Simulation summary

Crystal, Symmetry, Case, Method, Result, measured
orthorhombic Zr3N4, Pnma, -, r2SCAN, average volume per atom 12.4 Å^3/atom, Zr3N4 (I-43d): volume 10.94 Å³/atom (diffraction)
tetragonal LaNiC, P4_2/mmc, compare: mixture, RPBE, volume V from the Hammer–Hansen–Nørskov functional (RPBE) 17.85 Å^3/atom; energy of formation E_f at the RPBE level -0.262 eV per atom, -
tetragonal Zn3Al2Ge3P8, P-4, temperature: 300, HSE06, "lattice part of the thermal conductivity parallel to c at 300 K (Boltzmann transport theory, HSE06 hybrid DFT) 25.80 W/(m·K); κ_L enhancement of the isotopically pure crystal over natural abundance at 300 K in HSE06 6.0 %", -
tetragonal ScNbO4, I-4m2, -, HSE06, enthalpy of formation -3.20 eV per atom, -